DFT results

| Formula | Space group | System | Theory | Result | observed |
|---|---|---|---|---|---|
| Cr1 Ga2 Te3 | R3m | - | r2SCAN+D4 | ρ_calc 5.91 g/cm³; decomposition energy (negative if stable) 172 meV per atom; density of states at the Fermi level 0.45 per eV per atom | - |
| ilmenite-type magnesium metagermanate | R-3 | - | r2SCAN+rVV10 | vertical energy gap from the conduction band edge to the next band up 2.99 eV; minimum splitting between the top two valence bands near the VBM 0.01 eV; smallest principal effective mass of holes 2.91 m0; highest hole effective mass in any crystal direction 4.63 m0; abs(Ev↑ − Ev↓) 0.00 eV; vertical energy spacing from the valence band edge to the next band below 0.13 eV | - |
| technetium dinitride | Pa-3 | - | r2SCAN | ρ_calc 7.05 g/cm³; E_coh 4.92 eV per atom; density of states at the Fermi level 0.244 per eV per atom | - |
| Al7 Co8 Mg1 | Pm-3m | - | revTPSS | ρ_calc 6.23 g/cm³; density of states at the Fermi level 0.22 per eV per atom | - |
| C8 W2 Y4 Zr5 | C2/m | - | r2SCAN | G-modulus 87 GPa; Young's modulus 212 GPa | - |
| Be1 Rb2 Se2 Si1 Te2 | Fdd2 | - | r2SCAN+rVV10 | volume 32.6 Å³/atom | - |
| WMn2B4 | Immm | - | r2SCAN | G-modulus 210 GPa; Young's modulus 503 GPa | - |
| CaSnO3 | R-3 | (0001) surface | r2SCAN | ionization potential (semilocal DFT) 4.45 eV; semi-local DFT electron affinity (EA) 0.66 eV | CaSnO3 (Pnma): ionisation energy = 8.207 eV (film, 17 nm, in situ UPS) |
| B30 Cd3 Hf11 Mg6 Na1 Zn1 | P31m | - | r2SCAN | area-weighted mean surface energy from the Wulff construction 0.73 J m⁻²; percentage area of the main crystallographic form in the equilibrium habit 78 %; Wulff shape flatness 6.94; particle elongation (Gibbs–Wulff construction) 1; sphericity of the Wulff shape 0.54; formation energy of a 5 nm nanoparticle -0.547 eV per atom | - |
| As4 Cd1 Mg3 Zn2 | P4_2mc | - | r2SCAN | calculated band gap Eg 0.77 eV | - |
| Be2BPN4 | C2221 | - | r2SCAN | calculated band gap Eg 5.26 eV | - |
| Be1 Ti2 Zn1 | Fm-3m | - | r2SCAN | ρ_calc 5.04 g/cm³; decomposition energy (negative if stable) 74 meV per atom; E_coh 3.81 eV per atom; density of states at the Fermi level 0.24 per eV per atom | - |